First-principles data

When LiCd2 (P6222) is calculated with r2SCAN meta-GGA, the V/N is 19.7 Å^3/atom.

We ran r2SCAN meta-GGA on lacunar spinel GaV₄S₈ (F4̄3m) and found that its V/N is 17.6 Å^3/atom. As measured, it has a volume of 17.34 Å³/atom (diffraction).

We ran r2SCAN meta-GGA on ordered KNa₄.₅Li₀.₅AlAs₃ (P1) and found that its V/N is 23.9 Å^3/atom.

We ran r2SCAN meta-GGA on ordered Hf₀.₅Zr₀.₅Se (P6̄m2) and found that its V/N is 19.7 Å^3/atom.

We ran r²SCAN+U on TiV2O7 (C2) and found that its V/N is 14.2 Å^3/atom.

When stannite Cu₂HgSiTe₄ is calculated with HSE06 hybrid DFT, the V/N is 28.2 Å^3/atom.

When Ge₂AsS₂ (C2/m) is calculated with vdW-DF-cx, the V/N is 21.8 Å^3/atom.

We ran r²SCAN+rVV10 on SnF3 (R-3c) and found that its V/N is 19.2 Å^3/atom.

When BeAlBS4 (I-4) is calculated with r2SCAN meta-GGA, the V/N is 16.4 Å^3/atom.

We ran r²SCAN+U on ZnMn₃O₄ (I4̄2m) and found that its V/N is 12.9 Å^3/atom.

We ran r²SCAN+rVV10 on CdIn₅O₈ (F4̄3m) and found that its V/N is 13.9 Å^3/atom.

We ran r²SCAN+rVV10 on HgGa2Si6Se2 (P-3m1) and found that its V/N is 22.9 Å^3/atom.

We ran HSE06 hybrid DFT on Be4AlAsSe4 (Cmc21) and found that its V/N is 18.2 Å^3/atom.

When Ca₃HfSi₂O₉ (P2₁/c) is calculated with r2SCAN meta-GGA, the V/N is 13.0 Å^3/atom. As measured, it has a volume of 12.97 Å³/atom (diffraction).

We ran r²SCAN+U on Cu₃Sc₂GaO₆ (P6₃/mcm) and found that its V/N is 12.2 Å^3/atom.

When V₂W₂O₁₁ (P2₁/c) is calculated with r²SCAN+U, the V/N is 14.1 Å^3/atom.